| formula | symmetry | method | remark | bulk modulus [GPa] | lab value |
|---|---|---|---|---|---|
| CaLuS2 | P63/mmc | PET-OMAD-S (machine-learned potential) | - | 70 | - |
| AgCu3Ga2 | P3m1 | PET-OMat-S (machine-learned potential) | - | 98 | - |
| HfNbCu₂Si₄ | P4mm | PBEsol | - | 162 | - |
| ordered Al₁.₅In₀.₅SiS | C2 | PET-MAD-S 1.6 (machine-learned potential) | - | 65 | - |
| GaGeSb | P3̄m1 | PET-OMAD-S (machine-learned potential) | - | 49 | - |
| Be₂RuH₆ | Fm3̄m | PET-OMAD-S (machine-learned potential) | - | 111 | - |
| Cd₂Zr₃O₈ | C2/m | PBE0 | - | 124 | - |
| scandium orthoaluminate | P2₁/m | rigid-ion Morse (force field) | - | 165 | ScAlO3 (Pnma): bulk modulus = 218 GPa (isothermal equation of state from diffraction to 5.2 GPa) |
| LiSnBi | R3̄m | SevenNet-0 (machine-learned potential) | - | 32 | - |
| Ca6Se3Te2S | C2/m | PBEsol | - | 48 | - |
| BeInAlSe₄ | I4̄ | MACE-MPA-0 (machine-learned potential) | - | 42 | - |
| TiPtGe | P6̄m2 | PBEsol | - | 186 | - |
| Hf₂ZrS₄Se₂ | P3m1 | MACE-MPA-0+D3(BJ) (machine-learned potential) | - | 40 | - |
| Cd3ZnSe3Te | Pm | Stillinger-Weber (force field) | - | 55 | - |
| Fe6SnGe | P4/mmm | MACE-MPA-0 (machine-learned potential) | - | 152 | - |
| ordered Mg₀.₅Hg₀.₅Te₀.₂₅Se₀.₇₅ | Fmm2 | B3LYP+SOC | - | 41 | - |
| Sr₂MnTeO₆ | Fm3̄m | PET-OMat-S (machine-learned potential) | not the ground state | 114 | - |
| Ba₃Bi₂O₈ | R3̄m | PBEsol | - | 67 | - |
| A15 V₃Ni | - | PET-OMAD-S (machine-learned potential) | - | 201 | - |
| ordered V₂Ge₀.₅Si₀.₅N | P6̄m2 | PBEsol | - | 215 | - |
| K2ZrH6 | P-62m | HSE06 | - | 38 | - |
| RbVOBr₂Cl₂ | C2 | PET-OMat-S (machine-learned potential) | doubtful: it relaxed to a cell whose proportions differ from the given one's by over 8% | 5 | - |
| Rb4HI3 | Pm-3m | PET-OMAD-S (machine-learned potential) | - | 12 | - |
| TlIrTe2 | P-3m1 | SevenNet-0 (machine-learned potential) | - | 36 | - |